1. Zr₂CeC₂N (space group P4/nmm): GGA-PBEsol E_form -1.1 eV atom⁻¹
2. InLi₆N₃ (space group Pnma): HSE calculated direct band gap 2.61 eV
3. CoMnTi (space group Cmcm), (111) surface plane: r²SCAN vacuum work function 4.0 eV
4. Ni6GeSe2 (space group P-62m): HSE cell volume per atom 14 Å3/atom
5. Cs₂TeF₆ (space group Fm3̄m): r²SCAN E_form -2.6 eV atom⁻¹
6. ZrHfInLiS₆ (space group C2/c): HSE calculated direct band gap 2.19 eV
7. BaC₆ (space group P6₃/mmc): r2SCAN+rVV10 density ρ 4.10 g/cc, energy above the convex hull of competing phases -39 meV atom⁻¹, cohesive energy (E_coh) 7.09 eV atom⁻¹, DOS at the Fermi level 0.21 per eV per atom
8. YLuGd₂Si₂O₁₀ (space group P1̄): HSE calculated energy band gap 6.4 eV
9. schafarzikite (FeSb₂O₄): r2SCAN+U highest magnetic moment on any atom 3.47 Bohr magnetons, magnetic polarization J 0.00 T, energy of the lowest non-ferromagnetic order relative to the ferromagnetic state -16 meV per magnetic atom; vs experiment: ordered moment 3.8 μB (for Fe, roughly, at 4.2 K, by neutron diffraction, on a powder)
10. La2AgPO2 (space group P3m1): r²SCAN net magnetization 0.0 Bohr magnetons per atom
11. K5Li3Ba4Mg4H24 (space group R3m): DD-RSH-CAM with spin-orbit coupling calculated energy band gap 4.6 eV
12. D023 Pd₃Mn (space group I4/mmm), (114) surface plane: BEEF-vdW, on RPBE's structures H adsorption energy (BEEF-vdW) -0.25 eV, BEEF-vdW-computed energy of adsorption for CO -1.66 eV, BEEF-vdW adsorption energy difference E_ads(H) − E_ads(CO) 1.41 eV
13. Ag₃Cs₃Sb₂ (space group R3̄m): r2SCAN+rVV10 incompressibility 20 GPa
14. Li₁₀CoAs₄O₁₆ (space group Pm): r2SCAN+U cell volume per atom 11 Å3/atom
15. Al₈Pt₄LiNa (space group P3̄m1): r²SCAN E_form -0.9 eV atom⁻¹
16. Zn₃K₂H₈ (space group P2₁/c): r²SCAN cell volume per atom 15 Å3/atom